indium tin iodide In$_2$SnI$_4$ (space group C2/m), under 2 GPa pressure by GGA-PBEsol (remark: doubtful: the gap is so narrow that the bands may be crossed or inverted) -> theoretical minimum vertical band gap 0.024 eV
Cd$_5$MgS$_2$Te$_4$ (space group P3m1) by PET-MAD-S 1.6 (machine-learned potential) -> incompressibility 43 GPa
beryllium mercury zinc sulfide Be$_3$Hg$_2$ZnS$_6$ (space group P3m1) by revTPSS (remark: doubtful: it includes the strain energy of another functional's geometry) -> E$_f$ -0.57 eV/atom
Ru$_2$CuAl intermetallic (space group P4/mmm) by GGA-PBEsol -> E$_f$ -0.11 eV/atom
Bi$_3$In$_3$Cd$_3$SeS$_2$ (space group Cm) by PET-OMat-S (machine-learned potential) -> Voigt–Reuss–Hill shear modulus 14.40 GPa, E$_{VRH}$ 37.91 GPa, Poisson's ratio ν$_H$ in the Hill approximation 0.316, polycrystalline longitudinal sound velocity 3.009 km s⁻¹, S-wave velocity of the polycrystalline material 1.561 km s⁻¹, elastic Debye temperature θ$_D$ 160.6 K
Pd4CuGaAs (space group P4/mmm, no. 123) by SevenNet-0 (machine-learned potential) -> incompressibility 141 GPa
TlGa3Al2Sb6 (space group P3m1) by HSE -> E$_f$ -0.18 eV/atom
niobium tungsten vanadium carbide Nb$_2$W$_2$VC$_5$ (space group P3m1) by GGA-PBEsol -> atomic volume 10.5 Å³ per atom
tantalum cadmium chloride Ta$_2$CdCl$_6$ (space group C2/m) by rVV10 -> incompressibility 25 GPa
manganese cobalt germanide Mn$_2$CoGe (space group F-43m) by GGA-PBEsol (remark: doubtful) -> theoretical bandgap energy 0.00 eV
sodium lutetium telluride NaLuTe$_2$ (space group R-3m) by GGA-PBEsol -> E$_f$ -1.24 eV/atom
TiRhP (space group F-43m) by HSE -> theoretical bandgap energy 1.67 eV
Ca3AlGa2Si2TaO14 (space group C2) by GGA-PBEsol -> CBM effective mass 0.74 mₑ
NiAu$_2$CuSn$_2$ intermetallic (space group Immm), under 16 GPa pressure by r²SCAN -> first-shell Au bond distance (max.) 2.771 Å, relative change in volume ΔV/V$_0$ -9.905 %
HfSSe (space group P3m1), -1.6% (0001) biaxial strain by rVV10 (remark: doubtful: the gap is so narrow that the bands may be crossed or inverted) -> theoretical bandgap energy 0.09 eV
Cs2OsZnC6N6 (space group Fm-3m) by r²SCAN (remark: doubtful) -> CBM effective mass 1.67 mₑ
Zn$_3$STe$_2$ (space group Cmc2$_1$) by PBEsol+D3(BJ) (remark: doubtful: it includes the strain energy of another functional's geometry) -> E$_f$ -0.47 eV/atom
Ga4Te3Se (space group P3m1), at 4.5 GPa by r²SCAN+D3(BJ) -> theoretical minimum vertical band gap 0.738 eV
Zn$_6$Cu$_2$Ag$_2$LuLa (space group Imm2), -1.6% (010) biaxial strain by HSEsol -> theoretical bandgap energy 0.00 eV
barium mercury oxide Ba$_2$HgO$_3$ (space group R-3m) by WC -> theoretical bandgap energy 2.15 eV
SnGeO$_2$ (space group Pc) by r²SCAN+rVV10 -> crystal density 5.366 g/cc, average nearest-neighbor distance 1.956 Å, unit-cell parameter a 4.892 Å, length of lattice vector b 5.474 Å, cell length c 5.163 Å, lattice parameter β (conventional cell) 91.50 °
RhMg (space group R-3m) by r²SCAN -> C33 236.0 GPa, C44 62.43 GPa, ω$_{max}$(Γ) of the simulation cell 309.7 1/cm, Poisson's ratio ν$_H$ in the Hill approximation 0.279, polycrystalline longitudinal sound velocity 5.533 km s⁻¹, S-wave velocity of the polycrystalline material 3.062 km s⁻¹
Sc$_2$MnNiAu$_8$ intermetallic (space group I4/mmm) by PET-OMat-S (machine-learned potential) -> incompressibility 121 GPa
ScTi4Cu (space group P4/mmm) by vdW-DF2 -> electronic density of states near the Fermi level (within about 0.2 eV) 1.009 states/eV per atom
InCuGeS$_4$ (space group I-4) by HSE -> theoretical minimum vertical band gap 2.432 eV
Zr$_4$CP$_3$ (space group Pm-3m) by GGA-PBEsol -> atomic volume 16.7 Å³ per atom
GaIn$_2$AsP$_2$ (space group Cm) by GGA-PBEsol -> theoretical bandgap energy 0.00 eV
rock salt GeSe (space group Fm-3m) by SG4 -> atomic volume 21.1 Å³ per atom; vs experimental value: GeSe (Pnma): volume 22.57 Å³/atom (diffraction)
Ga$_2$Al$_2$NAs$_3$ (space group Pmm2) by GGA-PBEsol -> theoretical bandgap energy 0.00 eV
silver carbide Ag$_2$C (space group Fm-3m) by HSE -> electronic density of states near the Fermi level (within about 0.4 eV) 0.451 states/eV per atom
Cu2SiS2Te (space group Imm2) by r²SCAN (remark: doubtful) -> ε(0) 10.6
Li2ReBr4Cl2 (space group P-1) by GGA-PBEsol (remark: not the ground state; doubtful: it includes the strain energy of another functional's geometry) -> E$_f$ -1.10 eV/atom